First-principles data

| Compound | Symmetry | System | Functional | Result | expt. |
|---|---|---|---|---|---|
| Al4SbPS3 | P-6m2 | at 4 GPa | DFT-PBE | cell parameter a 7.569 Å; cell length c 3.633 Å; density 3.288 g/cc; mean nearest-neighbour distance 2.419 Å; distance from phosphorus to the closest atom in its first coordination shell 2.319 Å; largest P–ligand distance in the first coordination shell 2.319 Å | - |
| ordered GaP₀.₄As₀.₄Sb₀.₂ | Cm | - | DFT-PBEsol | cell parameter a 13.26 Å; lattice parameter b 4.002 Å; cell length c 9.799 Å; density 5.007 g/cc; mean nearest-neighbour distance 2.402 Å; conventional-cell β 119.5 deg | - |
| V2Ru3Sb4 | P63/mmc | - | DFT-PBE | cell parameter a 8.518 Å; cell length c 5.415 Å | - |
| Ba₂TiVS₆ (barium titanium vanadium sulfide) | P3̄m1 | - | DFT-PBE | cell parameter a 6.787 Å; cell length c 5.661 Å; density 4.161 g/cc; mean nearest-neighbour distance 2.589 Å; distance from barium to the closest atom in its first coordination shell 3.392 Å; largest Ba–ligand distance in the first coordination shell 3.509 Å | - |
| ordered AsSbSe₁.₅Te₁.₅ | Cm | 4.5 GPa | PBE+D3(BJ) | cell parameter a 18.41 Å; lattice parameter b 3.946 Å; cell length c 6.832 Å; density 6.831 g/cc; mean nearest-neighbour distance 2.752 Å; average distance from the As site to its 6 nearest neighbors 2.815 Å | - |
| DyNiAs₂ (dysprosium nickel arsenide) | P4/nmm | - | DFT-PBE | cell parameter a 3.960 Å; cell length c 9.370 Å | - |
| Gd₆Al₂₃B (gadolinium aluminum boride) | I4/mmm | - | PBE+U | cell parameter a 9.307 Å; cell length c 13.14 Å | - |
| LiBO₂ | P2₁/c | (001) in-plane biaxial strain of -1.5% | DFT-r2SCAN | cell parameter a 5.742 Å; lattice parameter b 4.292 Å; cell length c 6.451 Å; density 2.241 g/cc; mean nearest-neighbour distance 1.493 Å; distance from lithium to the closest atom in its first coordination shell 1.933 Å | LiBO2 (monoclinic, infinite BO2 chains, P21/c): a = 5.853, b = 4.346 Å (single crystal, P2_1/c setting, single-crystal XRD, on the paper's own axes); unstrained LiBO2 (P21/c): density 2.18 g/cm³ |
| Ti₆AlSiC₄ | P6̄m2 | (0001) in-plane biaxial strain of +1% | DFT-r2SCAN | cell parameter a 3.099 Å; cell length c 18.05 Å; density 4.317 g/cc; mean nearest-neighbour distance 2.225 Å; distance from silicon to the closest atom in its first coordination shell 2.704 Å; largest Si–ligand distance in the first coordination shell 2.704 Å | unstrained Ti3Si0.5Al0.5C2 (alloy, P63/mmc): density 4.35 g/cm³ (polycrystal, 298 K) |
| IrCuAl₆ intermetallic | P6̄m2 | - | DFT (LDA) | cell parameter a 4.278 Å; cell length c 7.554 Å; density 5.792 g/cc; mean nearest-neighbour distance 2.470 Å | - |
| ordered Ba₀.₅Sr₀.₅HfO₃ | I4̄2m | (110) in-plane biaxial strain of -2% | DFT-PBE | cell parameter a 5.844 Å; cell length c 8.232 Å; density 8.011 g/cc; mean nearest-neighbour distance 2.196 Å; distance from hafnium to the closest atom in its first coordination shell 2.052 Å; largest Hf–ligand distance in the first coordination shell 2.123 Å | - |
| Mo4SSe3Te4 | P3m1 | +1.6% biaxial strain in the (0001) plane | PBE+D3(BJ) | cell parameter a 3.416 Å; cell length c 26.07 Å; density 7.333 g/cc; mean nearest-neighbour distance 2.598 Å; distance from selenium to the closest atom in its first coordination shell 2.547 Å; largest Se–ligand distance in the first coordination shell 2.557 Å | - |
| Fe₇Ir intermetallic | P6̄m2 | 4 GPa | DFT-r2SCAN | cell parameter a 4.957 Å; cell length c 3.895 Å; density 11.68 g/cc; mean nearest-neighbour distance 2.396 Å; average distance from the Ir site to its 12 nearest neighbors 2.467 Å | - |
| GeSi3C3Sn | R3m | -0.5% uniaxial strain along [1-100] | DFT-PBEsol | cell parameter a 3.324 Å; cell length c 34.54 Å; density 4.683 g/cc; mean nearest-neighbour distance 1.978 Å; distance from tin to the closest atom in its first coordination shell 2.099 Å; largest Sn–ligand distance in the first coordination shell 2.228 Å | - |
| K2TaSbO6 | P4/mmm | - | DFT-r2SCAN | cell parameter a 3.985 Å; cell length c 7.935 Å; density 6.285 g/cc; mean nearest-neighbour distance 2.150 Å; distance from oxygen to the closest atom in its first coordination shell 1.978 Å; largest O–ligand distance in the first coordination shell 1.992 Å | - |
| ZrWC₂ (zirconium tungsten carbide) | P6̄m2 | (0001) in-plane biaxial strain of -1.2% | DFT-PBEsol | cell parameter a 2.998 Å; cell length c 5.802 Å; density 11.00 g/cc; mean nearest-neighbour distance 2.219 Å; distance from zirconium to the closest atom in its first coordination shell 2.343 Å; largest Zr–ligand distance in the first coordination shell 2.343 Å | - |